First-principles data

TlInI2 in Pmma | r²SCAN+rVV10 | V/N 37.2 Å3/atom
FeNiP in Pnma | GGA-PBE | V/N 11.0 Å3/atom
LiFeTiO4 in Cm | r²SCAN+U | V/N 10.5 Å3/atom
Y7ScO12 in Pa-3 | r²SCAN | V/N 14.5 Å3/atom
Ca2Ni12As7 in P-6 | r²SCAN | V/N 13.6 Å3/atom
Li2WO4 in Fd-3m | r²SCAN | V/N 10.8 Å3/atom; vs measured: Li2WO4 (C2/c): volume 10.36 Å³/atom (diffraction)
LiThRhPb in F-43m | r²SCAN | V/N 20.5 Å3/atom
Cs2HfF6 in P-3m1 | HSEsol | V/N 19.2 Å3/atom; vs measured: volume 19.65 Å³/atom (diffraction)